Q: What does SCAN+rVV10 give for B1 PbS?
A: The volume per atom is 26.1 Å³/atom.
When PbS (Fm-3m) is measured, the volume is 26.15 Å³/atom (diffraction).

Task: estimate the r2SCAN result for rhombohedral Sr2Ir3Au (No. 166).
Answer: DOS near E_F (about ±0.2 eV) 0.892 states/eV per atom, direction-averaged Drude plasma frequency 3.421 eV, intraband plasma frequency ω_p (E ∥ ab) 3.744 eV, free-carrier plasma energy in the c direction 2.659 eV, direction-averaged resistivity scaling figure of merit (ρ_0λ) 14.54 10⁻¹⁶ Ω m² and in-plane ρλ product 12.74 10⁻¹⁶ Ω m²

Q: What does PBEsol give for monoclinic Mn3CrAl2B4 (No. 8)?
A: The density is 5.851 g/cm^3, the mean NN distance is 1.991 angstrom, the a-axis lattice constant is 5.745 angstrom, the lattice parameter b is 5.689 angstrom, the length of lattice vector c is 5.639 angstrom and the conventional-cell β is 104.7 degrees.

Q: What does PBEsol give for BaCa4O5 (C2/m) (remark: doubtful)?
A: The electron effective mass is 0.54 m₀.

Task: estimate the PET-OMAD-S (machine-learned potential) result for orthorhombic NaGaH2 (No. 63).
Answer: volume per atom 14.3 Å³/atom

Q: What does vdW-DF-C09 give for monoclinic YNbO4 (No. 12)?
A: The volume per atom is 15.2 Å³/atom.
In the lab, YNbO4 (C2/c) shows a volume of 12.22 Å³/atom (diffraction).

Task: estimate the PET-OMat-S (machine-learned potential) result for orthorhombic Sb3Ga2PAs4 (No. 44).
Answer: formation energy per atom 0.09 eV atom⁻¹

Task: estimate the PBEsol result for tetragonal W5Cu (No. 123) (cell parameters taken from Nb5Cu).
Answer: ρλ along the c-axis 11.85 10⁻¹⁶ Ω m²

Task: estimate the r2SCAN result for rhombohedral GaAl4AsSb4 (No. 160) (biaxially strained by -1.5% in the (0001) plane).
Answer: lowest optical phonon frequency at Γ (imaginary shown as negative) 39.02 cm-1

Task: estimate the HSE06 result for AlSb (F-43m).
Answer: calculated direct band gap 2.188 eV
In experiments on it, the smallest direct gap is 2.22 eV.

Task: estimate the LDA result for GaAl2P2As (P3m1).
Answer: formation energy per atom -0.49 eV atom⁻¹

Q: What does r2SCAN give for hexagonal ZrS (No. 189)?
A: The volume per atom is 19.8 Å³/atom.
Experiment gives ZrS (P4/nmm) a volume of 19.88 Å³/atom (diffraction).